Computed values

We ran SevenNet-0 (machine-learned potential) on HfWN2 (hafnium tungsten nitride) (P-3m1) and found that its volume is 10.7 Å³/atom.
When NaLiClI (R3m) is calculated with DFT-PBE, the volume is 25.5 Å³/atom.
We ran DFT (r2SCAN) on ZrWSn2Se4S4 (C2/m) (1/1 superlattice) and found that its volume is 25.3 Å³/atom.
When CoNiSi2Ge2 (R3m) (2/2 superlattice) is calculated with DFT (LDA), the volume is 13.3 Å³/atom.
We ran DFT-PBEsol on TiWSeS (P3m1) and found that its volume is 15.1 Å³/atom.
When intermetallic PtAu (Cmme) (2/2 superlattice) is calculated with EAM (force field), the volume is 16.4 Å³/atom.
We ran DFT (LDA) on SrGe2 (P6/mmm) and found that its volume is 24.0 Å³/atom. Experimentally, SrGe2 (P-3m1) has a volume of 25.11 Å³/atom (diffraction).
When GaAlAs2 (gallium aluminum arsenide) (R3m) is calculated with PET-MAD-S 1.6 (machine-learned potential), the volume is 22.9 Å³/atom.
We ran r2SCAN+D3(BJ) on HfTiSe2TeS (P3m1) (1/1 superlattice) and found that its volume is 24.2 Å³/atom.
We ran DFT-PBEsol on intermetallic AgPb (P4/mmm) (1/1 superlattice) and found that its volume is 22.9 Å³/atom.
When HfSeS (P-3m1) (2 + 2 superlattice) is calculated with PET-OMAD-S+D3(BJ) (machine-learned potential), the volume is 21.3 Å³/atom.
When SnGeSeS (Pm) (2/2 superlattice) is calculated with rev-vdW-DF2, the volume is 24.2 Å³/atom.
We ran DFT-PBEsol on MgSeO (R3m) and found that its volume is 16.2 Å³/atom.
We ran PBE+D3(BJ) on AlBNAs (P-6m2) and found that its volume is 15.0 Å³/atom.
When HfSn3Se4S4 (Cm) (2/2 superlattice) is calculated with PBE+D3(BJ), the volume is 24.0 Å³/atom.
We ran DFT (LDA) on LiSc (P4/mmm) (1 + 1 superlattice) and found that its volume is 19.9 Å³/atom.